Computed values

At the r²SCAN level, perovskite KZnF3 [Pm-3m] shows a magnetic moment of 0.00 μB per atom.
According to r2SCAN+rVV10, TlCdAsS3 [C2/m] has a formation energy of -0.47 eV per atom.
According to VASP (HSE06 on PBE+U geometries), Hg-doped Al12Ga21In3N36 has a DLTS peak temperature of 474 K, a luminescence energy of 2.25 eV and a radiative electron capture coefficient of 0.255 10⁻¹³ cm³/s.
At the r2SCAN+rVV10 level, Ba2IrPtGa2 [P-6m2] shows a density of 8.57 g/cm³, an energy above competing phases of 79 meV/atom, a cohesive energy of 4.68 eV/atom and a states at Fermi level of 0.80 per eV per atom.
At the r²SCAN level, MgHfPd [P4/nmm] shows a density of 9.28 g/cm³, an energy above competing phases of -16 meV/atom, a cohesive energy of 4.60 eV/atom and a states at Fermi level of 0.52 per eV per atom.
According to our DFT code (PBEsol), MoSe2: monolayer MoSe2 with 1 C, 1 O and 1 H added, and 1 Se removed, structure 1d3a27 has an energy from the start of 2.31 eV.
According to PBE, CeRh2Ir [P4/mmm] has a density of 13.28 g/cm³, an energy above competing phases of 27 meV/atom, a cohesive energy of 6.37 eV/atom and a states at Fermi level of 0.79 per eV per atom.
At the r2SCAN+rVV10 level, the (0001) surface of Na2PdCl6 [P-31m] shows a semilocal ionisation energy of 8.08 eV and a semilocal electron affinity of 6.22 eV.
According to r²SCAN, LiPt3B [P-62m] has a density of 15.24 g/cm³, an energy above competing phases of 129 meV/atom, a cohesive energy of 5.39 eV/atom and a states at Fermi level of 0.32 per eV per atom.
At the LDA level, LuCCl [C2/m] (compare: mixture) shows a volume in LDA of 17.31 Å³ per atom and a formation energy in LDA of -1.342 eV per atom.
According to a learned potential, on a structure that the potential relaxed and DFT didn't, La3Mg3Ni2Au [P-62m] has a volume by a learned potential, on a structure that it relaxed and DFT didn't of 22.90 Å³ per atom, a formation energy by a learned potential, on a structure that it relaxed and DFT didn't of -0.380 eV per atom and an energy above rivals by a learned potential, on a structure that it relaxed and DFT didn't of 1 meV per atom.
At the r²SCAN level, ErNiGe3 [Cmmm] shows a density of 8.39 g/cm³, an energy above competing phases of -9 meV/atom and a states at Fermi level of 0.24 per eV per atom.
At the PBE against the same structure level, cubic BaTiO3 [Pm-3m] (compare: structure) shows an energy in PBE above the lower structure in its try's report of 13 meV per atom.
Experiment gives CsAu(IO3)4 (C2) a volume of 17.16 Å³/atom (293 K, diffraction). At the r²SCAN level, CsAu(IO3)4 [P-1] shows a volume of 17.6 Å³ per atom.
According to PBE, a (101)-oriented Ba3LaBi2 surface [Immm] has a surface energy of 0.47 J/m².
At the DD-r2SCANH with spin-orbit coupling level, BaTa2O3(AsO4)2 [Cm] shows an excess of the least direct gap over the band gap by DD-r2SCANH of 0.07 eV.